{"formula": "Zn3TeN4", "sg": "Pmn21", "xc": "DFT-PBEsol", "density [g/cm³]": 6.294, "mean distance to the nearest neighbour [Å]": 1.982, "lattice constant a [Å]": 6.560, "lattice constant b [Å]": 5.687, "lattice constant c [Å]": 5.371, "mean distance from Te to its 4 nearest neighbours [Å]": 1.959}
{"formula": "RuNiGe2(100) surface", "sg": "P21", "case": "14.1 Å thin film", "xc": "PET-OMat-S (machine-learned potential)", "surface energy [J/m2]": 1.33}
{"formula": "Cr3Si-type triniobium aluminide", "xc": "optB88-vdW", "density of states within about 0.4 eV of the Fermi level [states/eV per atom]": 1.263}
{"formula": "cubic diamond (carbon)", "case": "(110)-oriented surface, d_slab = 7.5 Å, hydrogen termination", "observed": "bulk C (diamond, Fd-3m): band gap 5.47 eV", "xc": "non-SCC DFTB+LJ (tight binding)", "calculated band gap [eV]": 8.37}
{"formula": "Cs2AgGaCl6", "sg": "P-3m1", "xc": "MACE-MPA-0 (machine-learned potential)", "shear modulus (Hill average) [GPa]": 3.99, "Young's modulus (Hill average) [GPa]": 10.73, "elastic constant C11 [GPa]": 19.14, "elastic constant C12 [GPa]": 8.55, "elastic constant C13 [GPa]": 3.70, "elastic constant C33 [GPa]": 34.08}
{"formula": "ordered In0.0625Ga0.9375Sb", "sg": "I-43m", "xc": "vdW-DF", "calculated gap between filled and empty levels [eV]": 0.000}
{"formula": "SrCaPd2In", "sg": "Cc", "xc": "SCAN", "remark": "doubtful: it includes the strain energy of another functional's geometry", "energy of formation [eV/atom]": -0.78}
{"formula": "InGa2Al3As6", "sg": "Cm", "xc": "DFT-r2SCAN", "volume [Å³/atom]": 23.7}
{"formula": "ScGaAlN3(010) surface", "sg": "Imm2", "case": "8.8 Å thin film", "xc": "DFT-PBE", "surface energy [J/m2]": 0.91}
{"formula": "monoclinic NbTe2", "sg": "C2/m", "case": "(010) surface, 5.5 Å film", "xc": "DFT-PBEsol", "surface energy [J/m2]": 0.71}
{"formula": "Hf2CrN3", "sg": "P-3m1", "xc": "DFT (LDA)", "remark": "doubtful: it includes the strain energy of another functional's geometry", "energy of formation [eV/atom]": -1.67}
{"formula": "VSnS4", "sg": "P2/m", "case": "Sb substituting for Sn, 1 in 4", "xc": "PBE+D3(BJ)", "remark": "not the ground state", "substitution energy [eV]": 0.31}
{"formula": "PdNiGe2(100) surface", "sg": "Pmn21", "case": "7.0 Å thin film", "xc": "DFT-PBE", "remark": "doubtful: it includes the strain energy of another functional's geometry", "surface energy [J/m2]": 1.21}
{"formula": "cubic rhodium monosilicide", "sg": "P213", "case": "substitutional Ga on the Si site, 1/16 substitution", "xc": "DFT-PBE", "lattice constant a [Å]": 4.729, "mean distance from the doped site to its 7 nearest neighbours [Å]": 2.591, "change in volume per atom [%]": 0.761}
{"formula": "NbMo2", "sg": "P-3m1", "case": "(10-10) surface, 5.3 Å film", "xc": "WC", "remark": "doubtful: it includes the strain energy of another functional's geometry", "surface energy [J/m2]": 2.73}
{"formula": "PdSe2", "sg": "Pa-3", "case": "S substituting for Se, 1 in 16", "xc": "DFT-r2SCAN", "lattice constant a [Å]": 6.219, "mean distance from the doped site to its 4 nearest neighbours [Å]": 2.492, "change in volume per atom [%]": -0.852}